Calculated properties

According to WC, YAu₂Ge₂ in I4/mmm, tetragonal (on the lattice of YPd2Ge2) has a density of states within about 0.2 eV of the Fermi level of 0.236 states/eV per atom.
According to PET-OMat-S (machine-learned potential), Zr₅Al in Cmmm, orthorhombic (on the lattice of Zr5In) has a lowest optical phonon at the zone centre (negative if imaginary) of 95.47 cm⁻¹.
In experiments on MoSe2 (bilayer, P63/mmc), the highest zone-centre phonon is 354 cm⁻¹ (few layers, 2 layers, 4 K, near-resonant Raman). According to DFT-LDA, MoSe2 in R-3m (remark: without LO-TO splitting) has a highest zone-center phonon of 304 cm⁻¹.
According to DFT-LDA, YAu₂Tl in Fm-3m, cubic has a volume of 20.4 Å³ per atom.
According to GGA-PBEsol, TaW3Mo4 in Pmmm (on the lattice of TaNb3Mo4) (remark: without LO-TO splitting) has a highest zone-center phonon of 249 cm⁻¹.
At the PET-MAD-S 1.6 (machine-learned potential) level, Al₃InSi₂S₂ in C2, monoclinic shows a transverse speed of sound in a polycrystal of 3.212 km/s and an elastic Debye temperature of 376.7 K.
At the GGA-PBEsol level, Cr5MoSi2 in P-4m2 shows a density of states within about 0.4 eV of the Fermi level of 0.676 states/eV per atom, a shear modulus (Hill average) of 156.2 GPa, a Young's modulus (Hill average) of 391.4 GPa, a highest zone-centre vibration of the computed cell of 427.7 cm⁻¹, an energy of mixing from Mo3Si and Cr3Si in the Pm-3n structure of 40.37 meV/atom and a Poisson's ratio (Hill average) of 0.253.
At the HSE level, Sc₂SnGeO₇ in Cm, monoclinic shows a volume of 13.4 Å³ per atom.
According to GGA-PBEsol, W₃Zn₂CdIn₆ in Fmmm, orthorhombic has a bulk modulus of 132 GPa.
At the rVV10 level, Ni₃Ag in Pm-3m, cubic shows an elastic Debye temperature of 379.2 K.
At the r²SCAN level, MgNbAl₄ in F-43m, cubic shows a theoretical band gap of 0.00 eV.
According to GGA-PBEsol, Hf₂ZnN in R-3m, rhombohedral (+2.4% biaxial strain in the (0001) plane) (remark: without LO-TO splitting) has a highest zone-center phonon of 516 cm⁻¹.